Compound; Symmetry; Case; Functional; V/N [A^3/atom]; lab value
L12 PdPt3; -; -; MACE-MPA-0 (machine-learned potential); 15.5; -
tantalum tungsten sulfide (Ta2WS6); Cm; +1.5% biaxial strain in the (001) plane; PBE+D3(BJ); 18.6; -
Ag-Au-Sn compound Ag2AuSn; Fm-3m; -; LDA; 17.9; -
MoReS2Te2; P-6m2; at 4.5 GPa; PBE+D3(BJ); 19.4; -
silicon(IV) oxide; I4/mmm; -; SevenNet-0 (machine-learned potential); 17.8; SiO2 (P3221): volume 12.54 Å³/atom (diffraction)
trigonal Te; P3221; -1.6% biaxial strain in the (0001) plane; PET-MAD-S 1.6+D3(BJ) (machine-learned potential); 34.3; unstrained Te (P3121): volume 33.94 Å³/atom (diffraction)
M'-type yttrium orthotantalate; -; +0.8% uniaxial strain along [100]; PBE; 12.6; unstrained YTaO4 (P2/c): volume 12.21 Å³/atom (diffraction)
calcium monotelluride; P6_3/mmc; -; PBEsol; 38.6; CaTe (Fm-3m): volume 31.93 Å³/atom (diffraction)